Calculated properties

HSE06 gives the (10-11) surface of C4 Zr5 (R-3m) (5.7 Å film) a density of states within about 0.2 eV of the Fermi energy of 0.470 states/eV per atom.

LDA gives the (11-20) surface of Al1 As2 In3 Sb2 (P3m1) (10.9 Å film) an ionization potential (IP) of 4.96 eV.

r²SCAN gives As1 Mn1 Pt5 (P4/mmm) a net magnetic moment μ of 0.68 μB/atom. Experiment gives it a saturation moment per atom of 0.5059 μB (tetragonal MgPt5As-type, powder, 1.8 K, field-dependent magnetisation).

r²SCAN gives a Zn_In center in Al2 In2 N7 Sc3 (R-3m) (25% Zn) a net spin magnetic moment per cell of 0.992 μ_B and a largest local spin magnetic moment μ_spin of 0.350 μ_B.